{"compound": "cubic perovskite CsPbBr3", "method": "revPBE", "hole eff. mass (directional harmonic avg.) [m_e]": 0.186, "measured": "CsPbBr3 (Pnma): hole mass = 0.24 m_e (single crystal, angle-resolved photoelectron spectroscopy)"}
{"compound": "BiPTa2O4S4", "system": "nanosheet", "method": "HSE06", "calculated minimum direct band gap [eV]": 3.422}
{"compound": "In3AsSb2", "space_group": "P3m1", "method": "BLYP+D3", "enthalpy of formation [eV/atom]": -0.25}
{"compound": "Ba2HfZrO6", "space_group": "Fm-3m", "system": "at 6 GPa", "method": "HSE06@PBE", "calculated minimum direct band gap [eV]": 5.207}